Simulation summary

PtPdSi2 (Pmc21, No. 26), [001] axis strained uniaxially by +1% by r2SCAN => volume 15 Å³/atom
Ru3Cu2NiAl6 (Cmmm, No. 65), [010] axis strained uniaxially by -1.2% by r2SCAN => density of states within about 0.4 eV of the Fermi level 0.269 states/eV per atom, energy relative to the unstrained cell 1.798 meV/atom, uniaxial stress, positive in tension -3.644 GPa
Bi5SbSe9, 2D sheet by PBEsol => mean electron mass 0.11 m_e
antifluorite Mg2Sn (Fm-3m), at 0.5 GPa by PBEsol => lattice constant a 6.717 Å, density 3.668 g/cm³, mean distance to the nearest neighbour 2.908 Å, shortest distance from Sn to its first shell of neighbours 2.908 Å, longest distance from Sn to its first shell of neighbours 2.908 Å, change in volume -1.106 %; vs experiment: Mg2Sn (Fm-3m) at ambient pressure: a = 6.759 Å (diffraction); Mg2Sn (antifluorite, Fm-3m) at ambient pressure: density = 3.53 g/cm³
HfTi3O8 (Immm), +2.4% biaxial strain in the (001) plane by r2SCAN => theoretical smallest direct gap 2.381 eV
TiMoSe4 (Pmma), at 3 GPa by LDA (VWN) => density of states within about 0.4 eV of the Fermi level 0.617 states/eV per atom
CrCl3, sheet by HSEsol => largest spin moment on one atom 2.945 μB
Ba2SrTi3O9 (Cmmm, No. 65), P = 20 GPa by PBEsol => mean electron mass 0.51 m_e
IrCoAl2 (P4/mmm, No. 123), in the unit cell of IrRhAl2 by vdW-DF => net moment 0.1 μB/atom
InAlGa2O6 (R3, No. 146), [1-100] axis strained uniaxially by +2% by PET-MAD-S 1.6+D3(BJ) (machine-learned potential) => volume 10 Å³/atom
Mg2ZnO3 (P-3m1), -0.8% uniaxial strain along [1-100] by GLLB-SC => hole mass (harmonic mean over directions) 1.374 m_e
InVSe4 (P21/c, No. 14), [010] axis strained uniaxially by +0.5% by PBEsol => net moment 0.2 μB/atom
CaCu5-type LaCo5 (P6/mmm, No. 191), -1% biaxial strain parallel to (0001) by PBE => density of states within about 0.2 eV of the Fermi level 1.636 states/eV per atom, spin polarisation near the Fermi level -80.84 %, largest spin moment on one atom 1.482 μB, energy relative to the unstrained cell 1.425 meV/atom, mean in-plane stress, positive in tension -1.662 GPa; vs experiment: unstrained LaCo5 (P6/mmm): ordered moment = 1.6 μB (for Co, 293 K, time-of-flight neutron powder diffraction)
IrCuAl6 (P-6m2, No. 187) by PET-MAD-S 1.6 (machine-learned potential) => volume 15 Å³/atom
Mn3Pt12Al (P-6m2) by PBE => energy of formation -0.4 eV/atom
Cu2GaAlO4 (P-3m1, No. 164) by LDA (remark: without LO-TO splitting) => top optical phonon 799 cm-1
PdAuPb4 (I422, No. 97), -2.4% biaxial strain parallel to (001) by r2SCAN => density of states within about 0.2 eV of the Fermi level 0.403 states/eV per atom, mean in-plane stress, positive in tension -1.670 GPa
SbScSeTe2, 2D sheet by PBE => energy of formation -0.7 eV/atom
Ge2ZrSiO6 (Pmm2) by LDA (remark: doubtful: it includes the strain energy of another functional's geometry) => energy of formation -2.4 eV/atom
PtGaAl (R-3m, No. 166) by PET-OMat-S (machine-learned potential) => volume 18 Å³/atom
CsCl-type LiAg (Pm-3m, No. 221) by PBE => energy of formation -0.2 eV/atom
Si3C2Ge (I-4m2), +1.6% uniaxial strain along [110] by PBEsol => volume 13 Å³/atom
SnSi5 (Imm2, No. 44), in the unit cell of GeSi5 by r2SCAN => theoretical band gap 0.3 eV
wurtzite ZnTe by PBE+D3 => theoretical band gap 1.3 eV; vs experiment: ZnTe (P63mc): band gap = 2.3 eV (nanostructure, micro-photoluminescence of single nanowires at room temperature)
ZnP2O6 (Cc), +1% uniaxial strain along [100] by HSE06@PBE => theoretical band gap 6.9 eV
AuAgI2 (R3m, No. 160) by PBEsol => elastic constant C33 51.51 GPa, elastic constant C44 5.45 GPa, Poisson's ratio (Hill average) 0.420, longitudinal speed of sound in a polycrystal 2.635 km/s, transverse speed of sound in a polycrystal 0.980 km/s, elastic Debye temperature 102.8 K
HfZr2SnS8 (C2/m, No. 12), -1.5% biaxial strain parallel to (001) by PBE => longest distance from Sn to its first shell of neighbours 2.606 Å, strain normal to the (001) plane 0.617 %
Zr3TiSe8 (Pmm2, No. 25) by PBE+U => hole mass (harmonic mean over directions) 0.292 m_e
Pb2HfSnO6 (P4/mmm, No. 123) by LDA (remark: doubtful: it includes the strain energy of another functional's geometry) => energy of formation -2.3 eV/atom
WC-type MoN (P-6m2, No. 187) by PET-OMAD-S (machine-learned potential) (remark: doubtful: it includes the strain energy of another functional's geometry) => energy relative to the NiAs type structure 90.36 meV/atom
Hg3Li (P63/mmc, No. 194) by PBE => energy of formation -0.2 eV/atom; vs experiment: formation enthalpy = -110 kJ/mol (give or take 0.022, at 291 K)
CuGaC (F-43m, No. 216) by PET-OMAD-S (machine-learned potential) => lowest optical phonon at the zone centre (negative if imaginary) 64.93 cm⁻¹